First-principles data

Calculations on orthorhombic LaZr3 in Pmm2 with sX-LDA yield a density of electronic states g(E) within roughly 0.2 eV on either side of the Fermi level of 1.093 states/eV per atom and a ⟨vF⟩ of 2.982 10⁵ m/s. Calculations on trigonal RhPt2Sn2 in P-3m1 (in the unit cell of RhPt2Ga2) with PBEsol yield a density of electronic states g(E) within roughly 0.2 eV on either side of the Fermi level of 0.607 states/eV per atom. With AM05, we obtain for Sr2TiNbO6 in I4/m a density of electronic states g(E) within roughly 0.2 eV on either side of the Fermi level of 0.211 states/eV per atom. Calculations on Nb2IrPt5 in I4/mmm (-1% uniaxial strain along [100]) with PBEsol yield a density of electronic states g(E) within roughly 0.2 eV on either side of the Fermi level of 0.952 states/eV per atom, an energy relative to the unstrained structure of 1.664 meV/atom and a σ (uniaxial, tension positive) of -3.595 GPa. With SCAN+rVV10, we obtain for hexagonal Ir2Cu3Al3 in P-62m a density of electronic states g(E) within roughly 0.2 eV on either side of the Fermi level of 0.269 states/eV per atom. Calculations on rhombohedral ordered Ge0.5Si3.5C in R3m (under 6 GPa pressure) with SG4 yield a density of electronic states g(E) within roughly 0.2 eV on either side of the Fermi level of 0.187 states/eV per atom. With LDA (VWN), we obtain for trigonal TiNbGaC in P-3m1 a density of electronic states g(E) within roughly 0.2 eV on either side of the Fermi level of 0.336 states/eV per atom. Calculations on NbWB2 in Pmc21 with LDA yield a density of electronic states g(E) within roughly 0.2 eV on either side of the Fermi level of 0.371 states/eV per atom. With PBEsol, we obtain for BaFe2Se4 in I4/m (remark: not the ground state) a density of electronic states g(E) within roughly 0.2 eV on either side of the Fermi level of 0.731 states/eV per atom, a spin polarization P close to the Fermi level of -20.86 % and a largest atomic spin magnetic moment of 0.573 Bohr magnetons. In experiments on BaFe2Se4 (I4/m), the ordered moment is 2.09 μB (for Fe, at 2 K, by neutron diffraction, on a powder). With PBEsol, we obtain for rhombohedral BaAgZnIn in R3m a density of electronic states g(E) within roughly 0.2 eV on either side of the Fermi level of 0.732 states/eV per atom and a ⟨vF⟩ of 3.999 10⁵ m/s. With LDA, we obtain for tetragonal Pt5Au in P4/mmm a density of electronic states g(E) within roughly 0.2 eV on either side of the Fermi level of 1.461 states/eV per atom. With rVV10, we obtain for HfPtSSe3 in P3m1 (at 1.5 GPa) a density of electronic states g(E) within roughly 0.2 eV on either side of the Fermi level of 0.116 states/eV per atom. Calculations on cubic ReFe2In in Fm-3m with LDA yield a density of electronic states g(E) within roughly 0.2 eV on either side of the Fermi level of 1.138 states/eV per atom, a ⟨vF⟩ of 1.968 10⁵ m/s, a spin polarization P close to the Fermi level of 59.10 %, a modulus of rigidity (Hill average) of 36.09 GPa, a VRH-averaged elastic modulus E of 103.4 GPa and an elastic stiffness constant C11 of 268.5 GPa. Calculations on orthorhombic W2VC2Si in Amm2 with optPBE-vdW yield a density of electronic states g(E) within roughly 0.2 eV on either side of the Fermi level of 0.528 states/eV per atom. With optB88-vdW, we obtain for cubic CuTeF6 in Fm-3m a density of electronic states g(E) within roughly 0.2 eV on either side of the Fermi level of 0.267 states/eV per atom. With r2SCAN, we obtain for trigonal Ca2RuZn6 in P-3m1 a density of electronic states g(E) within roughly 0.2 eV on either side of the Fermi level of 0.379 states/eV per atom. With r2SCAN, we obtain for tetragonal PdNiSi in P4/nmm a density of electronic states g(E) within roughly 0.2 eV on either side of the Fermi level of 0.131 states/eV per atom, a directionally averaged bare plasma frequency of 3.678 eV, a ħω_p,ab of 3.777 eV, a Drude ħω_p (c-axis component) of 3.470 eV, an orientation-averaged ρλ product of 26.13 10⁻¹⁶ Ω m² and an in-plane ρλ product of 24.57 10⁻¹⁶ Ω m². With HSE12s, we obtain for trigonal GaAl3N3As in P3m1 a density of electronic states g(E) within roughly 0.2 eV on either side of the Fermi level of 0.103 states/eV per atom. Calculations on tetragonal InPb in P4/mmm with TPSS yield a density of electronic states g(E) within roughly 0.2 eV on either side of the Fermi level of 0.500 states/eV per atom and a ⟨vF⟩ of 12.45 10⁵ m/s. Calculations on trigonal Y2HfAs3 in P-3m1 with PBEsol yield a density of electronic states g(E) within roughly 0.2 eV on either side of the Fermi level of 0.279 states/eV per atom, a modulus of rigidity (Hill average) of 63.00 GPa, a VRH-averaged elastic modulus E of 155.8 GPa, an elastic stiffness constant C11 of 177.7 GPa, an elastic stiffness constant C12 of 48.53 GPa and an elastic stiffness constant C13 of 69.09 GPa. With r²SCAN+SOC, we obtain for trigonal Cu3Ir4Ga2 in P-3m1 a density of electronic states g(E) within roughly 0.2 eV on either side of the Fermi level of 0.732 states/eV per atom. With WC, we obtain for NbCu5 in F-43m a density of electronic states g(E) within roughly 0.2 eV on either side of the Fermi level of 0.499 states/eV per atom. Calculations on hexagonal IrPtGe in P-62m with HSE06 yield a density of electronic states g(E) within roughly 0.2 eV on either side of the Fermi level of 0.583 states/eV per atom. Calculations on Cu3AsTe4 in I-42m (+1% uniaxial strain along [100]) with r2SCAN yield a density of electronic states g(E) within roughly 0.2 eV on either side of the Fermi level of 0.326 states/eV per atom, an energy relative to the unstrained structure of 0.376 meV/atom and a σ (uniaxial, tension positive) of 0.433 GPa. With MS-PBEl, we obtain for tetragonal ordered Ni2Ge0.5Si0.5 in P4/mmm a density of electronic states g(E) within roughly 0.2 eV on either side of the Fermi level of 0.374 states/eV per atom. With HSEsol, we obtain for hexagonal Zr2S in P63/mmc (uniaxially strained by +1.5% along [0001]) a density of electronic states g(E) within roughly 0.2 eV on either side of the Fermi level of 0.334 states/eV per atom, an energy relative to the unstrained structure of 3.302 meV/atom and a σ (uniaxial, tension positive) of 3.608 GPa. Calculations on hexagonal ScAlGe in P-62m with sX-LDA yield a density of electronic states g(E) within roughly 0.2 eV on either side of the Fermi level of 0.382 states/eV per atom. With SG4, we obtain for monoclinic molybdenum diphosphide in C2/m (in the unit cell of NbP2) a density of electronic states g(E) within roughly 0.2 eV on either side of the Fermi level of 0.332 states/eV per atom. Calculations on tetragonal BaAuSi3 in I4mm with WC yield a density of electronic states g(E) within roughly 0.2 eV on either side of the Fermi level of 0.247 states/eV per atom. With HSE06, we obtain for cubic Hf3TaP in Pm-3m a density of electronic states g(E) within roughly 0.2 eV on either side of the Fermi level of 0.399 states/eV per atom, a modulus of rigidity (Hill average) of 76.32 GPa, a VRH-averaged elastic modulus E of 193.3 GPa, an elastic stiffness constant C11 of 310.5 GPa, an elastic stiffness constant C12 of 51.86 GPa and an elastic stiffness constant C44 of 52.83 GPa. With TPSS, we obtain for MnAl in Pm-3m (+2% biaxial strain in the (111) plane) a density of electronic states g(E) within roughly 0.2 eV on either side of the Fermi level of 0.652 states/eV per atom, a ⟨vF⟩ of 4.545 10⁵ m/s, a spin polarization P close to the Fermi level of -46.07 % and a largest atomic spin magnetic moment of 3.196 Bohr magnetons. As measured, unstrained MnAl (τ, P4/mmm) has an ordered moment of 1.94 μB (for Mn). Calculations on orthorhombic La3YBi4 in Cmmm with WC yield a density of electronic states g(E) within roughly 0.2 eV on either side of the Fermi level of 0.145 states/eV per atom.